How well do first-principles methods describe K2ZnSi2O6 (C2221)?

Volume
- calculated, r²SCAN+rVV10: 13.98 Å³/atom
- calculated, r2SCAN: 14.25 Å³/atom
- calculated, LDA: 13.5 Å³/atom
- lab: 14.29 Å³/atom (293 K, diffraction)